Calculated properties

We ran PET-OMAD-S (machine-learned potential) on SrLaAgSe3 (space group C2/m) (+0.75% biaxial strain in the (010) plane) and found that its strain energy is 0.564 meV per atom and its average in-plane stress (σxx + σyy)/2 (tensile > 0) is 0.432 GPa.
When Nb2RuIrO8 (space group #44) is calculated with MACE-MPA-0 (machine-learned potential), the incompressibility is 237 GPa.
When Cu2TiSe2Te (space group Imm2) is calculated with hybrid DFT (HSE06), the V/N is 23.7 A^3/atom.
When TaSe5 (space group Cmcm) (at 3 GPa) is calculated with r²SCAN-L, the DOS within ~0.4 eV of EF is 0.370 states/eV per atom.
We ran optB88-vdW on Ti5WMn4 (space group #123) (remark: doubtful: it includes the strain energy of another functional's geometry) and found that its E_f is -0.23 eV atom⁻¹.
When Pd4Ag (space group #166) is calculated with DFT (LDA), the DOS within ~0.2 eV of EF is 1.699 states/eV per atom.
We ran MS-B86bl on Cr2OTeCl2 (space group Pmmn) (at 1 GPa) and found that its DOS within ~0.4 eV of EF is 0.357 states/eV per atom, its DOS spin polarization near EF is 85.73 % and its largest local spin magnetic moment μ_spin is 3.506 μ_B.
When Mg3ZnSTe3 (space group #160) is calculated with DFT (r2SCAN), the harmonic mean of the directional hole effective masses is 0.465 m_0, the polycrystalline shear modulus in the Voigt-Reuss-Hill approximation is 17.13 GPa, the Young's modulus (Voigt–Reuss–Hill average) is 45.56 GPa, the elastic stiffness constant C11 is 72.86 GPa and the elastic stiffness constant C12 is 35.58 GPa.
When PuAl2 (space group P6/mmm) is calculated with rev-vdW-DF2 (remark: not the ground state; doubtful: it includes the strain energy of another functional's geometry), the E_f is -0.40 eV atom⁻¹. Experimentally, PuAl2 (Fd-3m) has a formation enthalpy of -142.3 kJ/mol (solution calorimetry).
We ran DFT (r2SCAN) on HfNb3Mo2Ge4 (space group #38) and found that its mass density is 9.464 g/cm^3, its average nearest-neighbor distance is 2.594 Å, its lattice parameter a is 3.649 Å, its unit-cell edge length b is 9.445 Å, its unit-cell edge length c is 9.567 Å and its mean distance between the niobium site and the 6 closest atoms is 2.690 Å.
When BiSb2Te4 (space group R-3m) is calculated with rev-vdW-DF2 (remark: doubtful), the DOS within ~0.2 eV of EF is 0.539 states/eV per atom.
We ran DFT (PBEsol) on V5Ge (space group #65) (+1.5% biaxial strain in the (100) plane) and found that its DOS within ~0.2 eV of EF is 0.958 states/eV per atom, its strain energy is 4.520 meV per atom and its average in-plane stress (σxx + σyy)/2 (tensile > 0) is 3.467 GPa.
When Cd4SnSe5 (space group #139) is calculated with MACE-MPA-0 (machine-learned potential) (remark: without LO-TO splitting), the highest-frequency Γ mode without LO–TO splitting is 140 1/cm.
We ran DFT (PBEsol) on Lu6TeO12 (space group R-3) and found that its E_f is -3.19 eV atom⁻¹.
We ran PET-OMat-S (machine-learned potential) on Sc3Pb7 (space group #65) and found that its incompressibility is 49 GPa.
When C6H12N2S4 (space group #2) is calculated with rVV10, the Im(ñ) at 193 nm is 0.647.
We ran RPA@r²SCAN on Mg2PbF6 (space group #162) and found that its E_f is -3.34 eV atom⁻¹.
We ran DFT (PBEsol) on TiCo5 (space group #216) (+0.75% biaxial strain in the (001) plane) and found that its strain energy is 1.058 meV per atom and its average in-plane stress (σxx + σyy)/2 (tensile > 0) is 2.322 GPa.
When SrLaFe2O5 (space group #123) is calculated with DFT (PBEsol), the E_f is -2.25 eV atom⁻¹.
We ran DFT (LDA) on Ba2YZrO6 (space group #12) (at 5 GPa) (remark: doubtful: the average over energy may be far from the value at the Fermi level itself, and can even change the other way) and found that its DOS within ~0.2 eV of EF is 1.037 states/eV per atom.
When beta-WB (space group Cmcm) (-1.6% uniaxial strain along [010]) is calculated with hybrid DFT (HSE06), the V/N is 10.2 A^3/atom. As measured, unstrained WB (I41/amd) has a volume of 10.27 Å³/atom (diffraction).
When Ba4Sr3MgGe4 (space group #6) (on the lattice of Ba4Sr3MgSi4) is calculated with hybrid DFT (HSE06), the computed energy gap is 0.47 eV.
We ran rev-vdW-DF2 on VPt2S6 (space group #164) (at 4 GPa) and found that its lattice parameter a is 3.482 Å, its unit-cell edge length c is 14.43 Å, its mass density is 6.943 g/cm^3, its average nearest-neighbor distance is 2.382 Å, its shortest Pt–X distance (X in the first shell) is 2.370 Å and its longest center-to-vertex distance in the Pt coordination polyhedron is 2.377 Å.
We ran rVV10 on TaPt2Se3Te3 (space group Cm) and found that its E_f is -0.30 eV atom⁻¹.
When Sn2Pb6Se6TeS (space group #44) is calculated with DFT (r2SCAN) (remark: doubtful: the gap is so narrow that the bands may be crossed or inverted), the computed energy gap is 0.14 eV.
We ran HSEsol on TiV2NbO8 (space group #21) and found that its largest local spin magnetic moment μ_spin is 1.464 μ_B.
When Fe2OsB3 (space group #155) is calculated with DFT (r2SCAN), the elastic stiffness constant C33 is 699.4 GPa, the elastic stiffness constant C44 is 206.3 GPa, the Poisson's ratio (Voigt–Reuss–Hill average) is 0.254, the longitudinal wave velocity of the polycrystalline aggregate is 7.414 km s⁻¹, the transverse acoustic velocity vT in polycrystalline form is 4.257 km s⁻¹ and the θD from the mean sound velocity is 679.6 K.
When Fr3HF2 (space group #164) is calculated with DFT (r2SCAN), the harmonic mean of the directional hole effective masses is 7.403 m_0, the polycrystalline shear modulus in the Voigt-Reuss-Hill approximation is 8.88 GPa, the Young's modulus (Voigt–Reuss–Hill average) is 22.86 GPa, the elastic stiffness constant C11 is 29.02 GPa and the elastic stiffness constant C12 is 10.96 GPa.
We ran B1WC on PbGe2Si5 (space group #25) and found that its computed lowest direct bandgap is 0.836 eV and its median energy of optical transitions is 4.156 eV.
When Eu2PtCuAl4 (space group #38) is calculated with DFT (PBEsol), the incompressibility is 66 GPa.
When Pt4Zn3Al (space group #139) is calculated with DFT (r2SCAN), the elastic stiffness constant C33 is 264.6 GPa, the elastic stiffness constant C44 is 81.12 GPa, the Poisson's ratio (Voigt–Reuss–Hill average) is 0.324, the longitudinal wave velocity of the polycrystalline aggregate is 4.565 km s⁻¹, the transverse acoustic velocity vT in polycrystalline form is 2.330 km s⁻¹ and the θD from the mean sound velocity is 321.1 K.
When CAl4Cl6O (space group #160) (at 2 GPa) is calculated with r²SCAN+D4, the computed energy gap is 2.69 eV.